Calculated properties

CaMgSi (space group Pnma), +0.8% uniaxial strain along [001] | PBE | volume per atom 23.0 Å3/atom; vs measured: unstrained CaMgSi (Pnma): volume = 22.68 Å³/atom (100 K, diffraction)
Ba2RuTaO6 (space group P4/mmm) | PBEsol | volume per atom 13.2 Å3/atom
Cs2PbCdCl6 (space group P4/mmm), -0.5% biaxial strain in the (001) plane | PBEsol | volume per atom 31.8 Å3/atom
Cd3Be3S5Se (space group Cm) | PBEsol | volume per atom 19.7 Å3/atom
AuBiSe2 (space group P3m1) | BLYP (remark: doubtful: it relaxed to a cell whose proportions differ from the given one's by over 8%) | volume per atom 39.0 Å3/atom
MgCdZn2O4 (space group Pm) | SCAN | volume per atom 12.7 Å3/atom
loellingite FeAs2 | PET-OMat-S (machine-learned potential) | volume per atom 15.3 Å3/atom; vs measured: volume = 15.19 Å³/atom (diffraction)
Sn3N2P2 (space group Pm) | PBE | volume per atom 20.8 Å3/atom
NaCl-type MgTe | PBE | volume per atom 26.6 Å3/atom; vs measured: MgTe (P63mc): volume = 33.00 Å³/atom (diffraction)
γ-Cu3Sn | PET-OMat-S (machine-learned potential) | volume per atom 14.5 Å3/atom; vs measured: Cu3Sn (Cmcm): volume = 14.29 Å³/atom (293 K, diffraction)
Ir2Cu (space group I4/mcm), +1% biaxial strain in the (001) plane | PBEsol | volume per atom 13.6 Å3/atom
YScTa2O8 (space group P2), +1.5% biaxial strain in the (001) plane | SevenNet-0 (machine-learned potential) | volume per atom 12.8 Å3/atom
Mo4S7Se (space group P3m1), -0.5% biaxial strain in the (0001) plane | MACE-MPA-0+D3(BJ) (machine-learned potential) | volume per atom 17.9 Å3/atom
paraguanajuatite (Bi2Se3), +3% biaxial strain in the (0001) plane | PET-OMat-S+D3(BJ) (machine-learned potential) | volume per atom 29.0 Å3/atom; vs measured: unstrained Bi2Se3 (R-3m): volume = 28.38 Å³/atom (diffraction)
BaNaAgSnSe4 (space group C2), at 4 GPa | revPBE+D3(BJ) | volume per atom 24.8 Å3/atom
cubic SrF2 (space group Fm-3m), +0.5% biaxial strain in the (110) plane | r²SCAN | volume per atom 16.3 Å3/atom; vs measured: unstrained SrF2 (Fm-3m): volume = 16.26 Å³/atom (diffraction)